Simulation summary

According to HSE06+D3, Mg2ZnSe2S (Cmc21, No. 36) has a computed band gap of 3.71 eV. According to r²SCAN, FeGe53 (F-43m, No. 216) has a computed band gap of 0.00 eV. At the PBE0 level, PbZr15O32 (P1, No. 1) shows a computed band gap of 4.79 eV. At the DD-RSH-CAM with spin-orbit coupling level, AgAl3As2Te2 (P-4m2) shows a computed band gap of 1.68 eV. At the HSE level, Nowotny–Juza LiZnN shows a computed band gap of 1.89 eV. When LiZnN (F-43m) is measured, the band gap is 1.98 eV (photoacoustic spectroscopy). At the HSE level, Ba2NbN3 (C2/c, No. 15) shows a computed band gap of 2.91 eV. At the HSE level, ZnIn2TeS3 (Pm) shows a computed band gap of 0.36 eV. According to HSE, Ag16Mg7Ga8GeF56 (C2/m) has a computed band gap of 3.05 eV. According to HSE, BaCu2SnS4 (P3121, No. 152) has a computed band gap of 1.64 eV. As measured, it has a band gap of 1.96 eV (powder, 295 K, diffuse reflectance). According to r²SCAN, Na6U2Mo4O21 (P-1, No. 2) has a computed band gap of 2.47 eV. According to HSE, Ne63Ag (Fm-3m) has a computed band gap of 1.59 eV. According to HSE, CdCN2 (I-42d) has a computed band gap of 3.77 eV.